Computed values

With DFT-LDA, we obtain for zincblende HgTe (at 8 GPa) an atomic volume of 29.4 Å3/atom. Experimentally, HgTe (F-43m) at ambient pressure has a volume of 33.70 Å³/atom (diffraction).

Calculations on L10 TiAl (at 20 GPa) with EAM (force field) yield an atomic volume of 15.0 Å3/atom.

Calculations on cubic BaF2 (Fm-3m) (-1% biaxial strain in the (111) plane) with RPBE yield an atomic volume of 21.0 Å3/atom. Measurements on unstrained BaF2 (Fm-3m) find a volume of 19.86 Å³/atom (diffraction).

Calculations on NbIn3 (Fm-3m) with PET-OMAD-S (machine-learned potential) yield an atomic volume of 21.6 Å3/atom.

Calculations on RuSi (P6_3/mmc) with GGA-PBEsol yield an atomic volume of 13.9 Å3/atom.

Calculations on zincblende CdTe (F-43m) with r2SCAN+SOC yield an atomic volume of 35.3 Å3/atom. In experiments on it, the volume is 34.01 Å³/atom (diffraction).

Calculations on zinc-blende ZnSe (F-43m) (-2.4% biaxial strain in the (001) plane) with PBE+D3 yield an atomic volume of 22.2 Å3/atom. When unstrained ZnSe (F-43m) is measured, the volume is 22.76 Å³/atom (diffraction).

With GGA-PBEsol, we obtain for Rb2PtC2 (P-3m1) (+3% biaxial strain in the (0001) plane) an atomic volume of 27.3 Å3/atom. When unstrained Rb2PtC2 (P-3m1) is measured, the volume is 26.08 Å³/atom (diffraction).

Calculations on VFeSb (F-43m) (at 8 GPa) with BLYP yield an atomic volume of 16.0 Å3/atom.

With DFT-LDA, we obtain for Na (Im-3m) (at 2 GPa) an atomic volume of 28.2 Å3/atom. In experiments on Na (Im-3m) at ambient pressure, the volume is 37.71 Å³/atom (5 K, diffraction).

Calculations on AuCd-type MoPt (+0.75% biaxial strain in the (010) plane) with GGA-PBEsol yield an atomic volume of 15.0 Å3/atom.

With PBE+D3(BJ), we obtain for ordered Ga0.5Al0.5N (R3m) an atomic volume of 11.1 Å3/atom.

Calculations on tetragonal ZrH2 with GGA-PBE yield an atomic volume of 9.2 Å3/atom. Experimentally, it has a volume of 9.13 Å³/atom (diffraction).

With MS2, we obtain for Hg2Ge (Fm-3m) an atomic volume of 23.5 Å3/atom.

With GGA-PBEsol, we obtain for ScInN2 (P-4m2) (+1.2% uniaxial strain along [001]) an atomic volume of 14.8 Å3/atom.

Calculations on BeTe (F-43m) (at 1 GPa) with DFT-LDA yield an atomic volume of 21.1 Å3/atom.

With MACE-MPA-0 (machine-learned potential), we obtain for GeO2 (Cc) an atomic volume of 17.2 Å3/atom. Experiment gives GeO2 (P42/mnm) a volume of 9.20 Å³/atom (diffraction).

With GGA-PBE, we obtain for matlockite-type BaFCl (P4/nmm) an atomic volume of 23.9 Å3/atom. Experimentally, it has a volume of 23.56 Å³/atom (diffraction).

Calculations on beta-cristobalite SiO2 (I-42d) (-4.5% biaxial strain in the (110) plane) with r²SCAN yield an atomic volume of 13.8 Å3/atom. As measured, unstrained SiO2 (P3121) has a volume of 12.56 Å³/atom (diffraction).

Calculations on Ag2CuAl (P3m1) with r²SCAN yield an atomic volume of 15.4 Å3/atom.

With r²SCAN, we obtain for zinc-blende GaP (F-43m) an atomic volume of 20.6 Å3/atom. As measured, GaP (F-43m) has a volume of 20.24 Å³/atom (diffraction).

Calculations on rock-salt RbF (Fm-3m) with PET-OMAD-S (machine-learned potential) yield an atomic volume of 22.1 Å3/atom. In experiments on it, the volume is 22.43 Å³/atom (diffraction).

With GGA-PBEsol, we obtain for ordered Ga0.5Al0.5P (R3m) an atomic volume of 20.3 Å3/atom.

Calculations on RbN3 (P4/mmm) with DFT-LDA yield an atomic volume of 17.7 Å3/atom.

Calculations on rocksalt MgO (+1% biaxial strain in the (111) plane) with PET-OMAD-S (machine-learned potential) yield an atomic volume of 9.5 Å3/atom. In experiments on unstrained MgO (Fm-3m), the volume is 9.44 Å³/atom (diffraction).

Calculations on LaB2C2 (P4/mbm) with GGA-PBEsol yield an atomic volume of 11.3 Å3/atom. As measured, LaB2C2 (P4/mbm) has a volume of 11.55 Å³/atom (diffraction).

Calculations on InAl2NAs2 (I-4m2) (+2% biaxial strain in the (001) plane) with GGA-PBE yield an atomic volume of 20.0 Å3/atom.

With r²SCAN, we obtain for Ga2AlP2As (I-4m2) an atomic volume of 21.3 Å3/atom.

With r²SCAN, we obtain for NaLi2Bi (Fm-3m) an atomic volume of 21.2 Å3/atom.

With Buckingham (force field), we obtain for fluorite TiO2 (Fm-3m) an atomic volume of 9.3 Å3/atom. In the lab, TiO2 (P42/mnm) shows a volume of 10.41 Å³/atom (diffraction).

Calculations on Ta2VN3 (P-6m2) with RPBE yield an atomic volume of 10.4 Å3/atom.

With MACE-MPA-0 (machine-learned potential), we obtain for LiAg (P4/mmm) (1 + 1 superlattice) (remark: doubtful) an atomic volume of 16.1 Å3/atom. In the lab, LiAg (Pm-3m) shows a volume of 15.90 Å³/atom (diffraction).